r2SCAN meta-GGA gives Pt₃Pd [I4/mmm] a calculated band gap of 0.00 eV.
r2SCAN meta-GGA gives GaNi₂ [P6₃/mmc] a calculated band gap of 0.00 eV.
r2SCAN+DMFT at 600 K with a fixed double counting gives Ga₃ZnTi₂ [Cmmm] a magnetic ions' share of the states at the poorer edge of the gap by DMFT, taken as 0 if there is no gap or a wide band sets it of 0.00 %.
vdW-DF3-opt2 predicts that AuAsS [Pca21] has a calculated band gap of 0.23 eV.
r2SCAN meta-GGA predicts that Ca₂As [I4/mmm] has a net magnetic moment of 0.00 μB/atom.
r2SCAN meta-GGA gives C14 Fe₂Ta a largest atomic moment of 2.55 μB, a magnetisation of 1.24 T, a size of the spin polarisation at Fermi level of 36 % and a lead of parallel spins over the best other order of 43 meV per magnetic atom.
r2SCAN meta-GGA gives Pb₂TeO₅ [C2/c] an electronic permittivity by r2SCAN of 5.37.
HSE06 hybrid DFT gives PaTlO₃ [Pm-3m] a bulk modulus in HSE06 of 153 GPa, a shear modulus in HSE06 of 64 GPa and a Young's modulus in HSE06 of 169 GPa.
r2SCAN meta-GGA gives SrLiAs [Pnma] a shear modulus of 29 GPa and a Young's modulus of 71 GPa.
r2SCAN+rVV10 predicts that a (11-26)-oriented surface of InZnSbSe [R3m] has a surface energy of 0.48 J/m2.
r2SCAN meta-GGA predicts that V₃NbO₈ [Cm] has a formation energy of -2.70 eV/atom.
r2SCAN+D4 gives a (10-1)-oriented surface of C₁₂TeF₁₀ (bis(pentafluorophenyl) telluride) [P2₁] a surface energy of 0.09 J/m2.
HSE06 hybrid DFT gives HAsO3 [P21/c] a calculated band gap of 5.76 eV.
r2SCAN meta-GGA predicts that a (10-10)-oriented surface of GaCr₅ [P-3m1] has a surface energy of 2.40 J/m2.
r2SCAN meta-GGA predicts that HfRaO₃ [Pm-3m] has a calculated band gap of 4.21 eV.
r2SCAN meta-GGA gives CsCl-type ruthenium monosilicide [Pm-3m] a net magnetic moment of 0.00 μB/atom.
r2SCAN+rVV10 gives CsVI3 [P63/mmc] a density of 4.89 g/cm³, an energy above competing phases of -31 meV/atom and a cohesive energy of 3.26 eV/atom.
r2SCAN meta-GGA gives Co₃Y [Cmcm] (remark: not an altermagnet) a spin polarisation of a current along its best direction of 0.00 %, a largest altermagnetic splitting of 0.00 eV and a mean altermagnetic splitting of 0.000 eV.
r2SCAN meta-GGA predicts that a (211)-oriented surface of Cd₃SiO₅ (tricadmium silicate) [P-43m] (remark: perhaps lowered by a distortion) has a surface energy of 0.77 J/m2.
r2SCAN meta-GGA predicts that Ag₃P₁₁ [Cm] has a formation energy of -0.06 eV/atom.
r2SCAN meta-GGA gives NaGaS2 [I-42d] a formation energy of -1.13 eV/atom.
r2SCAN meta-GGA gives a (11-1)-oriented surface of HfZrO₄ (HZO) [P2₁] a surface energy of 1.41 J/m2.
r2SCAN+U gives Cr₃Fe₃Li₄Sb₂O₁₆ [Cm] a volume of 10.3 Å³/atom.
As measured, Ta2Zn3O8 (C2/c) has a band gap of 4.5 eV (powder, UV-Vis diffuse reflectance). GW (G0W0@r2SCAN) predicts that Ta₂Zn₃O₈ [C2/c] (start: r²SCAN) has a calculated band gap of 5.82 eV.